formula & space group & system & theory & remark & result & observed \\
\hline
Au₂Zn & No. 227 & - & r2SCAN & - & average DOS within approximately ±0.2 eV of the Fermi level 0.327 states/eV per atom & - \\
Si7C3Ge4 & R3m & - & PBE & - & a 3.566 Å; c-axis lattice parameter 62.83 Å; mass per unit volume 3.767 g/cm^3; ⟨d_NN⟩ 2.111 Å; shortest center-to-vertex distance in the Ge coordination polyhedron 2.293 Å; distance from Ge to its farthest first-shell neighbor 2.400 Å & - \\
SiGe & R3m & - & PBEsol & - & volume 21.3 Å^3/atom & - \\
ZrSi₄C₅ & No. 82 & - & HSE06@PBE & - & calculated VBM–CBM gap 2.57 eV & - \\
BAlAsSb & Pmm2 & - & PBEsol & - & volume 21.0 Å^3/atom & - \\
ordered Mg₀.₇₅Zn₀.₂₅O & No. 44 & -2% strain applied along the [100] axis & PBEsol & - & effective mass of electrons 0.30 m0 & - \\
ZrTiSe₂Te₂ & - & 2D slab & r2SCAN & - & electron work function 4.91 eV & - \\
Sb₂SeTe₂ & No. 12 & +0.5% biaxial strain parallel to (001) & HSE03 & - & calculated VBM–CBM gap 0.22 eV & unstrained Sb2SeTe2 (alloy, R-3m): band gap 0.24 eV (300 K, infrared transmission) \\
MoS₂ & - & 2D slab & rev-vdW-DF2 & - & average in-plane Young's modulus of the sheet 129.0 N/m & - \\
CdHgSeTe & No. 160 & - & PET-OMAD-S (machine-learned potential) & - & volume 31.5 Å^3/atom & - \\
Ta₂O₅ & No. 139 & at 20 GPa & MACE-MPA-0 (machine-learned potential) & - & volume 16.1 Å^3/atom & Ta2O5 (Pmmm) at ambient pressure: volume 12.73 Å³/atom (diffraction) \\
tetrataenite (NiFe) & - & +2.4% biaxial strain parallel to (001) & MEAM (force field) & - & energy relative to the unstrained structure 12.72 meV per atom; avg. in-plane stress (+ = tension) 6.739 GPa & - \\
epsilon-ZrH₂ & No. 139 & - & PBE & - & volume 9.3 Å^3/atom & volume 9.09 Å³/atom (diffraction) \\
Y₂ScAlN₄ & No. 25 & lattice fixed to that of Y₂GaAlN₄ & LDA & - & effective mass of electrons 0.38 m0 & - \\
ScAsSe₂Te & - & 2D slab & HSE06 & - & calculated minimum direct energy gap 0.576 eV & - \\
CuMnO₂ & No. 2 & -1.2% biaxial strain parallel to (100) & PBEsol & - & calculated VBM–CBM gap 0.55 eV & - \\
YGaO₃ & No. 140 & - & PBEsol & doubtful & directionally averaged hole effective mass (harmonic mean) 1.691 m0 & - \\
B2 LaMg & - & - & PBEsol & without LO-TO splitting & highest Γ-point phonon frequency 204 cm⁻¹ & - \\
GaB₂Sb₃ & No. 156 & - & PBE & - & volume 21.8 Å^3/atom & - \\
NaZnP & No. 129 & +3% strain applied along the [001] axis & PET-OMAD-S (machine-learned potential) & - & volume 18.7 Å^3/atom & - \\
monoclinic HfO₂ & - & -3% biaxial strain parallel to (100) & PBE & doubtful & shortest center-to-vertex distance in the Hf coordination polyhedron 2.050 Å & - \\
Y₂AlN₃ & No. 146 & - & HSE06@PBE & - & calculated VBM–CBM gap 3.65 eV & - \\
Ti₃Nb₂N₅ & No. 166 & - & PBEsol & - & a 3.005 Å; c-axis lattice parameter 37.52 Å; mass per unit volume 6.781 g/cm^3; ⟨d_NN⟩ 2.127 Å; shortest center-to-vertex distance in the N coordination polyhedron 2.094 Å; distance from N to its farthest first-shell neighbor 2.197 Å & - \\
ReVAsP & P3m1 & at 1.5 GPa & r2SCAN & - & calculated VBM–CBM gap 0.00 eV & - \\